{"compound": "Ba3RhC3N3", "space_group": "P63/m", "system": "at 6 GPa", "method": "DFT (r2SCAN)", "V/N [Å^3/atom]": 19.7}
{"compound": "Al1 C2 Hf4 Se1", "space_group": "#187", "method": "GAM", "V/N [Å^3/atom]": 16.0}
{"compound": "ordered Cd0.2Zn0.8Se0.6Te0.4", "space_group": "#8", "system": "+1.6% biaxial strain in the (001) plane", "method": "hybrid DFT (HSE06)", "V/N [Å^3/atom]": 26.9}
{"compound": "YSiNO2", "space_group": "Imma", "method": "SevenNet-l3i5 (machine-learned potential)", "V/N [Å^3/atom]": 9.7, "experiment": "YSiNO2 (Cmcm): volume 12.95 Å³/atom (diffraction)"}
{"compound": "Pd7 Sn1", "space_group": "#225", "method": "DFT (PBEsol)", "V/N [Å^3/atom]": 15.1}
{"compound": "NiRuF6", "space_group": "P312", "method": "DFT (r2SCAN)", "V/N [Å^3/atom]": 11.6}
{"compound": "Y2CuGe6", "space_group": "Amm2", "system": "-2% uniaxial strain along [010]", "method": "DFT (PBEsol)", "V/N [Å^3/atom]": 18.7}
{"compound": "SnGaCl5", "space_group": "Immm", "method": "DFT (r2SCAN)", "V/N [Å^3/atom]": 28.0}
{"compound": "Si2CN4", "space_group": "Aea2", "system": "-4.5% biaxial strain in the (010) plane", "method": "PET-OMat-S (machine-learned potential)", "V/N [Å^3/atom]": 12.5}
{"compound": "AgFeP", "space_group": "P4/nmm", "system": "at 1.5 GPa", "method": "OFR2", "V/N [Å^3/atom]": 13.5}
{"compound": "ordered Sr0.5Ca0.5Ni2F6", "space_group": "#12", "system": "-1% biaxial strain in the (001) plane", "method": "CHGNet 0.3.0 (machine-learned potential)", "V/N [Å^3/atom]": 13.7}
{"compound": "Ag1 Hf1 Zn2", "space_group": "#225", "method": "DFT (r2SCAN)", "V/N [Å^3/atom]": 16.3}